Calculated properties

| Formula | Symmetry | Case | measured | Theory | Remark | Result |
|---|---|---|---|---|---|---|
| Ge2 O6 Zr1 | C222 | - | - | r²SCAN | - | calculated band gap 4.7 eV |
| ScYO3 | P3m1 | - | - | PW91 | - | formation energy -3.5 eV/atom |
| Ga1 Zn3 | Immm | (001)-plane biaxial strain: -1% | - | PBE | - | density of states within about 0.2 eV of the Fermi level 0.282 states/eV per atom; mean Fermi velocity 12.97 10⁵ m/s; mean in-plane stress, positive in tension -1.113 GPa |
| Co1 Ni1 Ru1 Si6 | P3m1 | (0001)-plane biaxial strain: +0.75% | - | PET-OMat-S (machine-learned potential) | - | energy relative to the unstrained cell 0.787 meV/atom; mean in-plane stress, positive in tension 1.240 GPa |
| Al1 As2 In2 Sb1 | P3m1 | - | - | PBEsol | doubtful | elastic constant C44 22.69 GPa; Poisson's ratio (Hill average) 0.378; Vickers hardness (empirical estimate) 2.145 GPa; longitudinal speed of sound in a polycrystal 3.756 km/s; transverse speed of sound in a polycrystal 1.661 km/s; elastic Debye temperature 183.0 K |
| O4 Si1 Ti1 | C2/m | +3% [010] uniaxial strain, lateral dimensions fixed | - | PET-MAD-S 1.6+D3(BJ) (machine-learned potential) | - | energy relative to the unstrained cell 10.48 meV/atom; uniaxial stress, positive in tension 10.78 GPa |
| C1 Zr1 | P6$_{3}$/mmc | - | C1 Zr1 (Fm-3m): Young's modulus 400 GPa (ceramic, typical value); C1 Zr1 (NaCl type, Fm-3m): shear modulus 165 GPa | r2SCAN+rVV10 | - | density of states at the Fermi level 0.149 states/eV per atom; shear modulus (Hill average) 137.9 GPa; Young's modulus (Hill average) 344.8 GPa; energy relative to the rocksalt structure 198.8 meV/atom |
| LiIn | Fd-3m | - | - | PBEsol | without LO-TO splitting | highest zone-center phonon frequency 282 cm-1 |
| Ge1 La3 N3 O2 | Fmm2 | - | - | MACE-MPA-0 (machine-learned potential) | - | volume 15 Å³/atom |
| gamma-Si3N4 | Fd-3m | - | band gap 4.8 eV (c (cubic)) | vdW-DF-cx | - | calculated band gap 3.3 eV |
| O8 Ti1 V3 | C2/m | applied [100]–[010] shear of +2.25% | - | LDA | - | density of states within about 0.4 eV of the Fermi level 0.566 states/eV per atom; spin polarisation near the Fermi level 56.46 %; largest spin moment on one atom 0.871 μB |
| C1 Ge3 Pb2 Si2 | Cmm2 | - | - | PBE | - | density of states within about 0.4 eV of the Fermi level 0.097 states/eV per atom |
| B11 TiAg | P4/nmm | - | TiAg (P4/mmm): volume 17.17 Å³/atom (diffraction) | PBE | - | volume 17 Å³/atom |
| Cu1 Lu3 S3 Te2 | P$\bar{6}$2m | (10$\bar{1}$0)-plane biaxial strain: +1.5% | - | PBE | - | lattice constant c 4.365 Å; density 4.710 g/cm³; mean distance to the nearest neighbour 2.487 Å; shortest distance from Te to its first shell of neighbours 2.940 Å; longest distance from Te to its first shell of neighbours 2.956 Å; strain normal to the (10-10) plane -1.863 % |
| Al1 Ga1 O3 | R3c | uniaxial strain ∥ [0001]: +1% | - | LDA | - | mean electron effective mass 0.35 m_e |
| Ge2SbAsS5 | P3m1 | - | - | rev-vdW-DF2 | - | density 4.369 g/cm³; mean distance to the nearest neighbour 2.644 Å; lattice constant a 3.791 Å; lattice constant c 15.34 Å; mean distance from the S site to its first shell of neighbours 2.700 Å |
| Cu1 Ga1 S1 Te1 | I2$_{1}$2$_{1}$2$_{1}$ | - | - | PBE+D3(BJ) | - | volume 23 Å³/atom |
| Mo1 Ti1 | Pm$\bar{3}$m | - | - | optB88-vdW | - | density of states within about 0.2 eV of the Fermi level 1.753 states/eV per atom; mean Fermi velocity 4.067 10⁵ m/s; energy relative to the Cmmm structure 43.48 meV/atom |
| Cu1 O2 Zn1 | P$\bar{4}$m2 | - | - | PBE | - | net magnetic moment 0.2 μB/atom |
| Al8 In2 P5 Sb5 | Cm | +4.5% [010] uniaxial strain, lateral dimensions fixed | - | PBE | - | calculated smallest direct gap 0.571 eV |
| Ba1 F6 Ge1 | R$\bar{3}$m | (0001)-plane biaxial strain: +2.4% | - | PBE | - | calculated smallest direct gap 5.502 eV |
| Al1 As1 Ga1 N1 | P3m1 | - | - | PBE | - | volume 17 Å³/atom |
| Ag1 Ga1 O4 Sr2 | P4/mmm | - | - | HSE06@PBE | - | calculated band gap 2.9 eV |
| Co1 Si4 Ti3 | Pm | - | - | PBEsol | - | density 4.777 g/cm³; mean distance to the nearest neighbour 2.433 Å; lattice constant a 4.888 Å; lattice constant b 3.665 Å; lattice constant c 6.118 Å; β of the conventional cell 92.80 ° |